Calculated properties

[N12] orthorhombic BaAu2P4 in No. 70, (010) biaxial strain, ε = +2%: volume per atom = 22.7 Å³ per atom; vs experiment: unstrained BaAu2P4 (Fddd): volume = 22.54 Å³/atom (293 K, diffraction)
[hybrid DFT (HSE06)] orthorhombic ZrTa2C in No. 65: lowest zone-centre optic mode frequency (negative when imaginary) = 117.8 cm^-1
[hybrid DFT (HSE06)] NbNi2Si2 in I4/mmm: volume per atom = 12.6 Å³ per atom
[rVV10] Mg2Al2S2Se3 in P-3m1, -4.5% uniaxial strain along [1-100], other dimensions held (remark: without LO-TO splitting): highest Γ-point phonon frequency = 558 cm^-1
[hybrid DFT (HSE06)] V3Mo2 in R-3m, -2.25% uniaxial strain along [0001], other dimensions held: lowest zone-centre optic mode frequency (negative when imaginary) = 215.0 cm^-1
[DFT (LDA)] hexagonal PdInSn in No. 186: volume per atom = 21.5 Å³ per atom
[hybrid DFT (HSE06)] triclinic Zr3CuAu2Ga3Sn3 in No. 2, (010) biaxial strain, ε = -2%: calculated bandgap = 0.00 eV
[PET-OMat-S (machine-learned potential)] hexagonal Sc3Pb in No. 194: lowest zone-centre optic mode frequency (negative when imaginary) = 74.12 cm^-1